Computed values

DFT-PBEsol predicts that Al substituting for Si (8-fold site) in CsEuSi4 (Pmmm) (1 in 16) has a mean density of states in a window of roughly ±0.4 eV centred on E$_F$ of 1.417 states/eV per atom, a near-E$_F$ spin polarization of 72.67 %, a total spin magnetic moment of the cell of 27.38 Bohr magnetons and a maximum spin magnetic moment on a single atom of 6.629 Bohr magnetons.

DFT-PBE predicts that NaMnF$_4$(0 0 1) (P2$_1$/c) (film thickness 8.4 Å) has a maximum spin magnetic moment on a single atom of 3.653 Bohr magnetons.

WC gives the (100) surface of HfGeO4 (I-4m2) (7.7 Å film) an electron affinity of 3.94 eV.

PET-OMat-S (machine-learned potential) gives the (10-10) surface of TaNb2C3 (P-3m1) (5.4 Å film) a surface energy of 2.91 J m-2.

DFT (LDA) predicts that Ta2ZnS4 (P-3m1) has a cell volume per atom of 16.5 Å^3/atom.

SCAN predicts that Si2SbAs3O14 (P3) (remark: doubtful: it includes the strain energy of another functional's geometry) has a formation enthalpy of -1.72 eV atom⁻¹.

DFT-PBEsol gives W$_2$MoSi$_6$ (C222) a B$_0$ of 231 GPa.

DFT (LDA) gives a neutral native Na interstitial (Na$_{i}$) in Na$_3$ClI$_2$ (P$\bar{3}$m1) (24-atom supercell, referenced to the pure elements) (remark: doubtful: it includes the strain energy of another functional's geometry) an E$_f$ of 1.32 eV.

DFT-PBEsol predicts that a neutral native N interstitial (N$_{i}$) in TaNb$_2$N$_3$ (P$\bar{6}$m2) (24 atoms/cell) has a maximum atomic displacement in the host lattice of 0.669 angstrom.

PBE+D3(BJ) gives a neutral Pt-site vacancy (V$_{Pt}$) (site 2 of 4) in ordered PtS$_{0.75}$Se$_{1.25}$ (P3m1) (36-atom supercell, referenced to the pure elements) an E$_f$ of 3.08 eV.

HSE06@PBE predicts that a freestanding sheet of Sb$_6$SSe$_2$Te$_6$ (Cm) (2-layer slab) (remark: doubtful) has an electron affinity of 3.84 eV.

DFT-r2SCAN predicts that a neutral S-on-W antisite defect (S$_{W}$) in a sheet of ordered Mo$_{0.5}$W$_{0.5}$S$_2$ (36-atom supercell, referenced to the pure elements) has an E$_f$ of 6.35 eV.

HSEsol predicts that a freestanding sheet of arsenic(III) selenide (P2$_1$/c) (2-layer slab) has an electron affinity of 3.87 eV.

DFT-PBEsol predicts that the (010) surface of TaNb3O8 (Cmmm) (10.4 Å film) has a mean density of states in a window of roughly ±0.2 eV centred on E$_F$ of 0.449 states/eV per atom.

DFT-PBE gives ordered Mg$_{0.5}$Cd$_{0.5}$S(11$\bar{2}$0) (P3m1) (film thickness 8.2 Å) a surface energy of 0.41 J m-2.

DFT-PBEsol gives the (101) surface of FeSn2 (I4/mcm) (6.1 Å film) (remark: not the ground state) a mean nearest-neighbour distance of 2.583 angstrom, a slab thickness d between the centres of the outermost atoms of 4.762 angstrom and a smallest interatomic separation of 2.464 angstrom.

DFT-PBE predicts that Sn on the As site (Sn$_{As}$) (next to 1 Al and 3 In) in ordered In$_{0.5}$Al$_{0.5}$As (R3m) (25% Sn doping) (remark: doubtful) has a total spin magnetic moment of the cell of 0.225 Bohr magnetons and a maximum spin magnetic moment on a single atom of 0.080 Bohr magnetons.

optB88-vdW predicts that a freestanding sheet of ScSbSTe$_2$ (R3m) (1-layer slab) has a calculated band-gap energy of 0.77 eV.

DFT-r2SCAN gives InGa$_2$SbAs$_2$(11$\bar{2}$0) (P3m1) (film thickness 6.4 Å) (remark: doubtful: it includes the strain energy of another functional's geometry) a surface energy of 0.59 J m-2.

PBE0@PBE gives the (11-20) surface of RbBa2PCl2 (P-6m2) (6.7 Å film) a calculated band-gap energy of 1.70 eV.

PBE+D3(BJ) gives a neutral native As interstitial (As$_{i}$) in palladium diarsenide (I4/mmm) (27 atoms/cell) a maximum atomic displacement in the host lattice of 1.901 angstrom.

DFT-PBE predicts that fcc nickel(1 1 1) (film thickness 8.0 Å) has a net magnetization of 0.67 μ_B/atom.

rVV10 gives ferroelectric lithium metatantalate(11$\bar{2}$0) (film thickness 7.7 Å) (remark: doubtful: it includes the strain energy of another functional's geometry) a surface energy of 1.61 J m-2.

DFT (LDA) gives Li2N2S3O3 (C2) a formation enthalpy of -0.68 eV atom⁻¹.

DFT-PBE gives ZrGa3 (I4/mmm) a cell volume per atom of 17.8 Å^3/atom. Experimentally, it has a volume of 17.21 Å³/atom (diffraction).

DFT (LDA) gives the (11-20) surface of NaYAsBr (R3m) (16.5 Å film) an ionisation energy of 4.42 eV.

HSE06@PBE gives a film, in (11$\bar{2}$0) orientation, of ordered Cd$_{0.25}$Zn$_{0.75}$S (thickness ≈ 8 Å, indices referred to the ordered cell, Se substituted for the outermost S) a calculated minimum direct band gap of 3.242 eV.

vdW-DF predicts that a neutral S-on-Ni antisite defect (S$_{Ni}$) in nickel thiophosphate (C2/m) (30-atom supercell, referenced to the pure elements) (remark: doubtful: it includes the strain energy of another functional's geometry) has an E$_f$ of 3.23 eV.

DFT (LDA) gives a neutral Sn-on-Si antisite defect (Sn$_{Si}$) in ordered Sn$_{0.75}$Si$_{0.25}$C (P$\bar{4}$3m) (32-atom supercell, referenced to the pure elements) an E$_f$ of 1.82 eV.

DFT-PBEsol predicts that a neutral N-site vacancy (V$_{N}$) (next to 4 Ti and 2 Zr) in ordered Zr$_{0.5}$Ti$_{0.5}$N (P4/mmm) (32-atom supercell at +1.5% equibiaxial strain parallel to (001), pure elements as reservoirs) has an E$_f$ of 2.70 eV.

DFT-PBE gives a film, in (100) orientation, of titania (ca. 9 Å thick, outermost oxygen exchanged for selenium) a mean nearest-neighbour distance of 2.013 angstrom, a separation of the outermost nuclei along the surface normal of 10.42 angstrom and a d$_{NN}$ between a substituted site and the rest of the film of 2.511 angstrom.

DFT-PBE gives a neutral P-on-Ga antisite (site 3 of 3) in AlGa3B2P6 (Pm) (24-atom cell) an average nearest-neighbor outward relaxation at the defect site of 0.008 angstrom and a maximum atomic displacement in the host lattice of 0.318 angstrom.